According to r2SCAN, Lu<sub>2</sub>C (space group R-3m) (fixed Y<sub>2</sub>C cell) has a B<sub>0</sub> of 46 GPa. At the HSE03 level, ZnAu<sub>2</sub>Ba<sub>2</sub> (space group C2/m) ((001) plane strained biaxially by -0.8%) shows a cell volume per atom of 31.0 Å³/atom. According to AM05, iron(II) telluride (FeTe) (space group Cmcm) has a cell volume per atom of 17.9 Å³/atom. In the lab, FeTe (P63/mmc) shows a volume of 17.67 Å³/atom (diffraction). At the r2SCAN+D3(BJ) level, C<sub>2</sub>H<sub>8</sub>MgN<sub>2</sub>O<sub>4</sub>S<sub>2</sub> (space group P2<sub>1</sub>/c) (under 4 GPa pressure) shows a conduction-band effective mass of 1.42 m0. According to MACE-MPA-0+D3(BJ) (machine-learned potential), ordered Ga<sub>0.5</sub>Sc<sub>0.5</sub>N (space group P-3m1) has an E<sub>form</sub> of -1.14 eV per atom. According to AM05, ZrIn<sub>3</sub>Bi<sub>3</sub>Te<sub>8</sub> (space group R-3m) (remark: doubtful: it includes the strain energy of another functional's geometry) has an E<sub>form</sub> of -0.35 eV per atom. At the PET-MAD-S 1.6 (machine-learned potential) level, Sn<sub>7</sub>S<sub>6</sub>Se (space group R-3) shows a cell volume per atom of 25.2 Å³/atom. At the PBEsol level, NiRu<sub>2</sub>Ti (space group P4/mmm) (fixed WRu<sub>2</sub>Ni cell) shows a computed VBM–CBM gap of 0.00 eV. According to r2SCAN+rVV10, HgK<sub>2</sub>SiTe<sub>4</sub> (space group P4<sub>2</sub>/mcm) (ordering with P-42m symmetry, 0% of pairs unlike) (remark: doubtful: it includes the strain energy of another functional's geometry) has an E<sub>form</sub> of -0.57 eV per atom. At the PBEsol level, Mg3Be2Se2Te3 (space group Imm2) shows a density of 4.059 g/cc, a mean NN distance of 2.531 angstrom, a unit cell dimension a of 4.097 angstrom, a cell parameter along the b axis of 4.134 angstrom, a lattice constant c of 30.52 angstrom and a mean distance d<sub>avg</sub> of the 4 nearest atoms from the Be site of 2.373 angstrom. At the PBEsol level, Al<sub>2</sub>Ba<sub>2</sub>P<sub>2</sub>O (space group I4/mmm) shows a N(E) within ~0.2 eV of E<sub>F</sub> of 0.399 states/eV per atom. At the r2SCAN level, NiRb<sub>2</sub>F<sub>5</sub> (space group P4/mmm) (alternating spin-up and spin-down (001) planes) shows a cell volume per atom of 17.9 Å³/atom. According to PET-OMAD-S (machine-learned potential), Ga5AlN2As4 (space group Cm) (+1.5% uniaxial strain along [001]) has a cell volume per atom of 18.4 Å³/atom. According to PBEsol, BaSiBr<sub>6</sub> (space group Fm-3m) has a lowest q = 0 optical phonon frequency ν<sub>opt</sub> (minus sign if imaginary) of -31.44 cm^-1, an average electronic part of the relative permittivity of 3.161, a directionally averaged long-wavelength refractive index of 1.778 and an extraordinary minus ordinary refractive index of 0.000. At the PET-OMat-S (machine-learned potential) level, Hf2NbGa2 (space group P4/mbm) shows a G<sub>VRH</sub> of 69.36 GPa, a polycrystalline Young's modulus (Hill) of 176.9 GPa, an elastic stiffness constant C<sub>11</sub> of 222.6 GPa, an elastic stiffness constant C<sub>12</sub> of 84.51 GPa, an elastic stiffness constant C<sub>13</sub> of 102.0 GPa and an elastic stiffness constant C<sub>33</sub> of 167.4 GPa. According to PBEsol, Ag2ZnGa2S5 (space group Cm) (-1% biaxial strain in the (001) plane) has a cell volume per atom of 20.4 Å³/atom. At the HSE06 level, MgAsP (space group Pna2<sub>1</sub>) shows a computed lowest direct bandgap of 2.213 eV. At the PBEsol level, Au<sub>4</sub>Pd<sub>3</sub>Hf<sub>2</sub> (space group C2/m) ([010] axis strained uniaxially by +1.6%) shows a N(E) within ~0.2 eV of E<sub>F</sub> of 0.326 states/eV per atom, a strain energy of 1.541 meV per atom and a uniaxial stress σ (positive in tension) of 1.809 GPa. According to mBEEF, Cs2NaYbCl6 (space group Fm-3m) has a cell volume per atom of 31.0 Å³/atom. At the PBEsol+DMFT level, Ni<sub>5</sub>Co (space group P-62m) ((0001) plane strained biaxially by +1%) shows a largest persistent d-electron local moment in the paramagnet of 1.290 μB, a max. d-shell μ<sub>inst</sub> of 1.763 μB and a quasiparticle mass enhancement of 2.502. According to PBEsol, Ni<sub>5</sub>Co<sub>5</sub>Fe<sub>2</sub> (space group C2/m) ((010) plane strained biaxially by +1%) has a unit cell dimension a of 10.49 angstrom, a cell parameter along the b axis of 3.467 angstrom, a lattice constant c of 7.818 angstrom, a density of 9.124 g/cc, a mean NN distance of 2.447 angstrom and a shortest Ni–neighbor distance in the first coordination shell of 2.446 angstrom. According to HSE06+D3, Pt<sub>2</sub>TiS<sub>3</sub>Se<sub>3</sub> (space group P3m1) ((0001) plane strained biaxially by -0.8%) has a cell volume per atom of 20.6 Å³/atom. According to LDA, LuAuAg (space group I4mm) has a N(E) within ~0.2 eV of E<sub>F</sub> of 0.322 states/eV per atom and a ⟨v<sub>F</sub>⟩ of 6.852 10⁵ m/s. According to vdW-DF-cx, NaNCO (space group R3m) has a cell volume per atom of 14.5 Å³/atom. As measured, it has a volume of 13.93 Å³/atom (diffraction).